compound	space group	system	method	formation energy from the elements [eV/atom]	measured
gamma-AlLiO2	-	-	DFT-HSE06	-2.84	formation enthalpy -1190 kJ/mol (298 K, Kubaschewski's thermochemical tables)
CuHf3O24V8	P-1	-	DFT-HSE06	-2.69	-
AuFe2Pd	P4mm	-	DFT-r2SCAN	-0.05	-
BeMn2Si3	I41md	-	DFT-r2SCAN	-0.28	-
Ba2H2Nb7O8	I4/mmm	-	DFT-r2SCAN	-2.06	-
Bi7ILa8O32	P1	-	DFT-r2SCAN	-2.10	-
Al3InMg2Se4Te4	P1	-	r2SCAN+rVV10	-0.86	-
AlBaO6SrTa	F-43m	-	DFT-r2SCAN	-3.33	-
AsBaSr	R3m	-	vdW-DF-cx	-0.89	-
AgBa2O5Ta	Cmcm	-	DFT-r2SCAN	-2.70	-
Co7Si18	C2/m	-	DFT-r2SCAN	-0.25	-
antifluorite Mg2Sn	Fm-3m	-	r2SCAN+rVV10	-0.26	formation enthalpy -74 kJ/mol (fluorite type, from Mg and grey Sn)
Mg24N24RuTi5	P1	-	r2SCANh	-1.07	-
AlPtSi	F-43m	-	DFT-r2SCAN	-0.80	-
ReV2	I4/mmm	-	DFT-r2SCAN	-0.39	-
Ag2Cd2InO12V3	C2	no spin	DFT-r2SCAN	-1.91	-
Ba2Be2HfO6	R-3m	-	DFT-r2SCAN	-3.23	-
Mg8N8NaSr2Y	C2/m	-	DFT-r2SCAN	-0.88	-
layered perovskite F4K2Mg	-	-	r2SCAN+rVV10	-3.44	-
Cs6S30SbSi6Ta5	P1	-	HSEsol	-1.04	-
CaNi2O5	Pmmn	-	r2SCAN+U	-1.35	-
AsBa6H6I3	R-3m	-	DFT-r2SCAN	-1.22	-
Cs3O	P63/mcm	-	r2SCAN+D3	-0.90	-
NiO6W2	P42/mnm	-	DFT-r2SCAN	-2.02	-